r2SCAN+rVV10 gives LiAcBi (P-6m2) a density of 8.26 g/cm³, an energy above competing phases of -46 meV/atom, a cohesive energy of 3.59 eV/atom and a states at Fermi level of 0.17 per eV per atom.
r2SCAN+rVV10 predicts that α-Al₄SiC₄ has a bulk modulus of 181 GPa. Experiment gives it a bulk modulus of 182 GPa (powder, 295 K, energy-dispersive synchrotron X-ray diffraction to 6 GPa).
r2SCAN+rVV10 predicts that coesite (SiO2) (C2/c) has a density of 2.94 g/cm³, an energy above competing phases of 5 meV/atom and a cohesive energy of 6.55 eV/atom. In experiments on it, the density is 2270 kg/m³, or 2.27 g/cm³ (α tridymite) and the cohesive energy is 1853.9 kJ/mol (coesite, 298 K, enthalpy of atomisation from thermochemical data).
r2SCAN+rVV10 predicts that Sc2SnO2 (I4/mmm) has a ratio of the second-greatest to the greatest of the three principal plasma energies of 1, a share of sunlight that a flat surface absorbs of 47 %, a transmittance of daylight through a film 10 nm thick of 59 %, a plasmonic quality −ε1/ε2 at 633 nm of 0.00, a reflectance at 633 nm of 36 % and a contrast of the reflectance between polarisations at 633 nm of 9 points.
r2SCAN+rVV10 gives hexagonal Hf₂GaN (P6₃/mmc) a density of 12.00 g/cm³, an energy above competing phases of 49 meV/atom, a cohesive energy of 6.57 eV/atom and a states at Fermi level of 0.28 per eV per atom.
Boltzmann equation in the hybrid HSE06 gives SrGaP (Pnma) (remark: without scattering by electrons; metallic, and in good metals electrons carry most of the heat; the lattice part leaves out scattering by electrons, so may be too high) a ratio of the best direction's lattice thermal conductivity to the worst's at 300 K by the Boltzmann equation in HSE06 of 1.64, a lattice thermal conductivity in its worst direction at 300 K by the Boltzmann equation in HSE06 of 3.23 W/(m K), a mean lattice thermal conductivity at 300 K by the Boltzmann equation in HSE06 of 3.93 W/(m K) and a mean lattice thermal conductivity in HSE06 at 300 K in grains of 20 nm of 1.68 W/(m K).
r²SCAN gives hexagonal HfVB₄ (P6/mmm) a resistivity at 300 K of 9 μΩ cm.
r²SCAN gives orthorhombic Tb₃Ag₃Ga₈ (Immm) a shear modulus of 51 GPa and a Young's modulus of 129 GPa.
r2SCAN+U predicts that Li5NiMn2O8 (C2/m) (remark: without scattering by spins) has a lattice thermal conductivity along a at 300 K by the Boltzmann equation in r2SCAN+U of 4.69 W/(m K), a lattice thermal conductivity along b at 300 K by the Boltzmann equation in r2SCAN+U of 5.63 W/(m K), a lattice thermal conductivity along c at 300 K by the Boltzmann equation in r2SCAN+U of 3.94 W/(m K), a lattice thermal conductivity in its best direction at 300 K by the Boltzmann equation in r2SCAN+U of 5.63 W/(m K) and a mean lattice thermal conductivity with one isotope of each element at 300 K by the Boltzmann equation in r2SCAN+U of 4.61 W/(m K).
r2SCAN+rVV10 predicts that Pb7SeBr12 (R-3) has a density of 5.65 g/cm³, an energy above competing phases of 58 meV/atom and a cohesive energy of 3.07 eV/atom.
r2SCAN+rVV10 predicts that LiMgAs (F-43m) has a lattice thermal conductivity along a at 300 K by the Boltzmann equation in r2SCAN of 11.13 W/(m K), a lattice thermal conductivity along b at 300 K by the Boltzmann equation in r2SCAN of 11.13 W/(m K), a lattice thermal conductivity along c at 300 K by the Boltzmann equation in r2SCAN of 11.13 W/(m K), a free path beyond which half of the heat is carried at 300 K by the Boltzmann equation in r2SCAN of 60.8 nm, a mean lattice thermal conductivity with one isotope of each element at 300 K by the Boltzmann equation in r2SCAN of 11.33 W/(m K) and a share of the heat-carrying phonons' scattering that is by four-phonon collisions at 300 K by the Boltzmann equation in r2SCAN of 5.1 %.
r²SCAN predicts that trigonal Mg₆Sn₂Ge (01-12) (P-3m1) has a surface energy of 0.6 J/m2.
HSE06 predicts that tetragonal CuAlTe₂ (I-42d) has a calculated least direct gap of 2.21 eV and a calculated band gap with spin-orbit coupling of 2.00 eV. In the lab, it shows a band gap of 2.06 eV (approximate) and a band gap of 2.06 eV (chalcopyrite, 300 K).
r²SCAN gives Sc5AsSe5 (C2/m) a product of λ and the phonons' mean square energy of 133 meV² and a logarithmic mean energy of the phonons that couple in r2SCAN, with any correction for spin-orbit coupling of 21.1 meV.
r²SCAN gives L10 NiPt a largest atomic moment of 0.98 μB, a magnetisation of 0.57 T, a size of the spin polarisation at Fermi level of 61 % and a lead of parallel spins over the best other order of 36 meV per magnetic atom. In experiments on Ni0.5Pt0.5 (alloy, Fm-3m), the ordered moment is 0.28 μB (for Ni, magnetic diffuse neutron scattering). In experiments on NiPt (disordered, Fm-3m), the saturation moment per atom is 0.25 μB (disordered, vibrating sample magnetometer).
r²SCAN gives monoclinic Ba₃HfTa₄O₁₅ (Pc) a volume of 14 Å³/atom.